Computed values

As measured, NaAsS2 (P21/c) has a band gap of 2.23 eV.
Q: What does HSE give for NaAsS2 (Cc)?
A: The calculated E_g (direct) is 2.36 eV.

Q: What does HSE give for rhombohedral Ge2TeI2 (#166)?
A: The calculated E_g (direct) is 1.66 eV.

Measurements on Rb2Cd(SeO3)2 (R-3m) find a band gap of 4.75 eV (powder, UV-vis diffuse reflectance).
Q: What does HSE give for Rb2Cd(SeO3)2 (R-3m)?
A: The calculated E_g (direct) is 5.64 eV, the density is 4.65 g/cm^3 and the formation energy with respect to competing phases is -15 meV atom⁻¹.

Task: estimate the HSE result for Cu2ZnSnS4 (Pc).
Answer: calculated E_g (direct) 1.34 eV and calculated fundamental gap including spin–orbit effects 1.34 eV

Task: estimate the HSE result for orthorhombic lithium magnesium zinc antimonide Li3MgZn2Sb3 (#44).
Answer: calculated E_g (direct) 1.62 eV

Task: estimate the HSE result for tetragonal lithium calcium tin selenide Li2CaSnSe4 (#121).
Answer: calculated E_g (direct) 2.66 eV

Experimentally, CuGaO2 (R-3m) has a density of 6.034 g/cm³ (X-ray). Experimentally, CuGaO2 (Pna21) has an optical gap of 1.47 eV (at an unstated temperature, by diffuse reflectance, on a powder).
Q: What does HSE give for delafossite CuGaO2?
A: The calculated E_g (direct) is 3.80 eV, the density is 6.25 g/cm^3 and the formation energy with respect to competing phases is -20 meV atom⁻¹.

Q: What does HSE give for tetragonal silver copper niobium selenide AgCu2NbSe4 (#111)?
A: The calculated E_g (direct) is 2.70 eV.

In the lab, CuGaS0.5Se1.5 (alloy, I-42d) shows a band gap of 1.87 eV (experimental value quoted from Samanta).
Q: What does HSE give for monoclinic Cu2Ga2Se3S (#5)?
A: The calculated E_g (direct) is 1.60 eV.

Experimentally, RbIO3 (R3m) has a band gap of 4.0 eV (powder).
Q: What does HSE give for orthorhombic RbIO3 (#36)?
A: The calculated E_g (direct) is 3.83 eV and the calculated fundamental gap including spin–orbit effects is 3.66 eV.

Task: estimate the HSE result for Cs2PdAuCl5 (P4/mmm).
Answer: calculated E_g (direct) 2.05 eV, density 4.35 g/cm^3 and formation energy with respect to competing phases 56 meV atom⁻¹

Task: estimate the HSE result for monoclinic CsTeSe (#8).
Answer: calculated E_g (direct) 2.11 eV

Q: What does r²SCAN give for NaZnScSe3 (R3m)?
A: The calculated E_g (direct) is 2.19 eV.

Experimentally, YZnAsO (P4/nmm) has a band gap of 1.9 eV (optical).
Q: What does HSE give for YZnAsO (P4/nmm)?
A: The calculated E_g (direct) is 1.81 eV, the density is 5.88 g/cm^3 and the formation energy with respect to competing phases is -15 meV atom⁻¹.

Task: estimate the HSE result for hexagonal intermetallic KBaBi (#194).
Answer: calculated E_g (direct) 0.30 eV and density 5.21 g/cm^3

Q: What does HSE give for tetragonal barium samarium tantalum oxide Ba2SmTaO6 (#87) (remark: 4f levels left out)?
A: The calculated E_g (direct) is 5.14 eV.

Task: estimate the HSE result for rhombohedral AlGeSe (#166).
Answer: calculated E_g (direct) 1.45 eV

Q: What does HSE give for tetragonal lithium aluminum tin selenide LiAlSnSe4 (#82)?
A: The calculated E_g (direct) is 2.53 eV and the calculated fundamental gap including spin–orbit effects is 2.44 eV.

Measurements on AgBr (phase not stated) find a smallest direct gap of 4.44 eV (4.2 K, exciton peak plus binding energy, optical absorption).
Task: estimate the r²SCAN result for CsCl-type AgBr.
Answer: calculated E_g (direct) 2.15 eV

Task: estimate the HSE result for Mn3SeS2 (I4/mmm).
Answer: calculated E_g (direct) 2.83 eV

Task: estimate the r2SCAN+U result for monoclinic Li5VO2F4 (#12).
Answer: calculated E_g (direct) 1.38 eV

Q: What does HSE give for orthorhombic gold tin bromide Au2SnBr6 (#70)?
A: The calculated E_g (direct) is 1.65 eV and the calculated fundamental gap including spin–orbit effects is 1.55 eV.

Q: What does HSE give for monoclinic NbOIBr (#5)?
A: The calculated E_g (direct) is 1.87 eV.

Task: estimate the HSE result for tetragonal Li5OBr3 (#123).
Answer: calculated E_g (direct) 6.18 eV

Task: estimate the r²SCAN result for AgP3 (I-42d).
Answer: calculated E_g (direct) 0.79 eV

Q: What does r2SCAN+rVV10 give for tetragonal Cs2SnICl5 (#107)?
A: The calculated E_g (direct) is 1.88 eV.

Q: What does HSE give for orthorhombic rubidium bismuth mercury selenide RbBiHgSe3 (#63)?
A: The calculated E_g (direct) is 1.84 eV.

Q: What does GGA-PBEsol give for orthorhombic palladium titanium telluride PdTiTe2 (#31)?
A: The calculated E_g (direct) is 0.07 eV.

Q: What does r2SCAN+rVV10 give for monoclinic Na2TeO3 (#14)?
A: The calculated E_g (direct) is 3.65 eV.

Task: estimate the HSE result for rhombohedral K2Zr3OF12 (#166).
Answer: calculated E_g (direct) 7.66 eV

Task: estimate the r2SCAN+rVV10 result for monoclinic SiCl2 (#11).
Answer: calculated E_g (direct) 2.23 eV

Q: What does HSE give for triclinic TlGe2SbSe6 (#1)?
A: The calculated E_g (direct) is 2.10 eV.